* ordered KBa<sub>1.5</sub>Sr<sub>1.5</sub> [#160]: AM05 volume per atom 56 Å³/atom
* Mn3GeC [Pm-3m]: PBEsol volume per atom 11 Å³/atom; vs experiment: Mn3GeC (I4/mcm): volume 11.68 Å³/atom (diffraction)
* ordered In<sub>0.5</sub>Ga<sub>0.5</sub>Se [#164], biaxial ε<sub>∥</sub> = +1.2%, (0001) plane: PBE+D3(BJ) volume per atom 27 Å³/atom
* Ti<sub>6</sub>AlSiC<sub>4</sub> [#187]: PBEsol volume per atom 12 Å³/atom
* Cd3Hg2Te5 [R3m]: AM05 volume per atom 35 Å³/atom
* ordered Mg<sub>0.25</sub>Cd<sub>0.5</sub>Zn<sub>0.25</sub>O [#160]: LDA volume per atom 14 Å³/atom
* ordered In<sub>0.5</sub>Ga<sub>0.5</sub>N [#160], -0.5% axial strain in the [0001] direction: PBEsol volume per atom 13 Å³/atom
* ScBAlN<sub>3</sub> [#156]: r2SCAN volume per atom 10 Å³/atom
* HfTi<sub>2</sub>VO<sub>8</sub> [#8], biaxial ε<sub>∥</sub> = -3%, (001) plane: SevenNet-0+D3(BJ) (machine-learned potential) volume per atom 12 Å³/atom
* ordered HgS<sub>0.5</sub>Se<sub>0.5</sub> [#156], biaxial ε<sub>∥</sub> = -1.2%, (0001) plane: LDA volume per atom 26 Å³/atom
* Nb3MoO8 [Cmmm], -1% biaxial strain in the (100) plane: SevenNet-0 (machine-learned potential) volume per atom 12 Å³/atom
* hexagonal Ni<sub>2</sub>In, at 4 GPa: PET-OMAD-S (machine-learned potential) volume per atom 13 Å³/atom; vs experiment: Ni2In (P63/mmc) at ambient pressure: volume 12.97 Å³/atom (diffraction)
* PbCuO2 [P4/mmm]: PBEsol volume per atom 13 Å³/atom
* ordered Cd<sub>0.4</sub>Zn<sub>0.6</sub>S<sub>0.8</sub>Se<sub>0.2</sub> [#160], biaxial ε<sub>∥</sub> = -2.4%, (0001) plane: Stillinger-Weber (force field) volume per atom 21 Å³/atom
* PtHgIn [#156], P3m1 site ordering, fraction of unlike pairs = 67%: optB88-vdW volume per atom 23 Å³/atom
* tetragonal SrTiO3 [I4/mcm]: LDA volume per atom 11 Å³/atom; vs experiment: volume 11.84 Å³/atom (diffraction)
* γ-copper(I) iodide: SevenNet-0+D3(BJ) (machine-learned potential) volume per atom 26 Å³/atom; vs experiment: volume 29.08 Å³/atom (diffraction)
* Sn2SbS2I3 [Cmcm], +1% biaxial strain in the (010) plane: rev-vdW-DF2 volume per atom 31 Å³/atom
* zinc germanium nitride [#160]: MACE-MPA-0 (machine-learned potential) volume per atom 12 Å³/atom; vs experiment: ZnGeN2 (Pna21): volume 11.40 Å³/atom (diffraction)
* ordered Ge<sub>0.5</sub>Sn<sub>1.5</sub>C<sub>3</sub> [#160]: rev-vdW-DF2 volume per atom 13 Å³/atom
* lithium bismuthate [#148]: SevenNet-l3i5 (machine-learned potential) volume per atom 13 Å³/atom
* rock-salt gallium arsenide: r2SCAN volume per atom 19 Å³/atom; vs experiment: GaAs (F-43m): volume 22.59 Å³/atom (diffraction)
* tetragonal lead(II) oxide: PBEsol+D3 volume per atom 19 Å³/atom; vs experiment: volume 19.64 Å³/atom (diffraction)
* Na2GeO3 [Cmc21]: PET-OMat-S (machine-learned potential) volume per atom 14 Å³/atom; vs experiment: volume 13.78 Å³/atom (diffraction)